Compound; Symmetry; Case; expt.; Theory; Remark; Result
Li2O; Pn-3m; -; Li2O (Fm-3m): volume 8.26 Å³/atom (diffraction); PBE; -; atomic volume 12.1 Å³ per atom
ReO3-type WO3; -; uniaxial ε_[110] = -3%, ε_⊥ = 0; -; PBE; -; "elastic strain energy 16.36 meV per atom; uniaxial normal stress (compression negative) -12.96 GPa"
GaAlO3; R3m; -; -; TPSS; -; reciprocal of the direction-averaged inverse hole effective mass 0.760 mₑ
Sc5In3N8; Pmm2; uniaxially strained by +0.8% along [010]; -; r2SCAN; -; calculated E_g^dir 1.394 eV
ThInTe; P4/nmm; -; -; PET-OMat-S (machine-learned potential); -; atomic volume 30.1 Å³ per atom
LiAsO2; P4mm; -; -; PBE; doubtful: it includes the strain energy of another functional's geometry; formation energy -1.27 eV per atom
BiSbSe3; -; two-dimensional crystal, uniaxially strained by +2% along a shortest lattice vector, transverse dimensions unchanged; -; LDA; doubtful; valence band maximum below the vacuum level 5.99 eV
PbHf2W2S6; P4/mmm; -; -; RPBE; -; density of states within about 0.4 eV of the Fermi energy 0.329 states/eV per atom
tetragonal BaO2; -; uniaxially strained by -1% along [100]; unstrained BaO2 (I4/mmm): volume 16.33 Å³/atom (diffraction); optB88-vdW; -; atomic volume 16.9 Å³ per atom
SnC; P63mc; -; -; PET-OMat-S (machine-learned potential); -; formation energy 0.74 eV per atom
InGa3O6; Cm; under biaxial strain of +4.5% in the (001) plane, other dimensions fixed; -; PBE; doubtful; reciprocal of the direction-averaged inverse hole effective mass 1.501 mₑ
In3GaS6; R3; -; -; PBEsol+D3(BJ); -; reciprocal of the direction-averaged inverse hole effective mass 0.654 mₑ
Ti2Ag; I4/mmm; +3% uniaxial strain along [110]; -; PBEsol; -; atomic volume 16.7 Å³ per atom
B3NP2; Imm2; +3% equibiaxial strain in (100); -; PET-OMAD-S (machine-learned potential); -; "elastic strain energy 27.54 meV per atom; mean in-plane stress σ_∥ (positive = tensile) 14.79 GPa"
WZ GaAs; -; -; GaAs (zincblende, F-43m): band gap 1.42 eV (300 K, spectroscopic ellipsometry); PBE; doubtful: the gap is so narrow that the bands may be crossed or inverted; calculated VBM–CBM gap 0.14 eV
CuAlAsCl; R3m; +1.2% biaxial strain in the (0001) plane; -; PBEsol+U; -; electron effective mass m* 0.20 mₑ
Co9Al2Ge; P-3m1; -; -; SevenNet-l3i5 (machine-learned potential); -; "Voigt–Reuss–Hill shear modulus 48.24 GPa; Young's modulus E in the Hill approximation 131.3 GPa; C11 278.8 GPa; C12 114.5 GPa; C13 78.56 GPa; C33 319.9 GPa"
cubic Laves phase LuAl2; Fd-3m; -; -; PBE; without LO-TO splitting; highest-frequency Γ mode without LO–TO splitting 412 cm^-1
Nb2SnO6; P-3m1; under 2 GPa; -; PBEsol; -; reciprocal of the direction-averaged inverse hole effective mass 1.507 mₑ
AuCl; P63mc; -; -; r2SCAN; -; reciprocal of the direction-averaged inverse hole effective mass 1.210 mₑ
Mn3TeO6; R-3; -2.25% biaxial strain in the (11-20) plane; "unstrained Mn3TeO6 (Mg3TeO6 type, R-3): density 5.19 g/cm³ (pycnometry); unstrained Mn3TeO6 (R-3): a = 8.867, c = 10.673 Å (293 K, diffraction)"; r2SCAN; not the ground state; "unit cell dimension c 10.43 Å; D_calc 5.459 g/cm^3; nearest-neighbor distance averaged over all atoms 1.968 Å; distance from manganese to the closest atom in its first coordination shell 2.056 Å; d_max from Mn to its first coordination shell 2.375 Å; out-of-plane strain ε_⊥ for the (11-20) orientation 2.202 %"
Zr2GeSiO8; I-4; -; -; PBEsol; -; "D_calc 5.654 g/cm^3; nearest-neighbor distance averaged over all atoms 1.786 Å; a 4.797 Å; unit cell dimension c 10.49 Å; average distance from the Zr site to its 8 nearest neighbors 2.197 Å"
h-BN; P63/mmc; uniaxially strained by -0.8% along [0001]; -; rev-vdW-DF2; -; "elastic strain energy 0.152 meV per atom; uniaxial normal stress (compression negative) -0.304 GPa"
Ti5TaO10; Amm2; -; -; r2SCAN; -; density of states within about 0.4 eV of the Fermi energy 0.468 states/eV per atom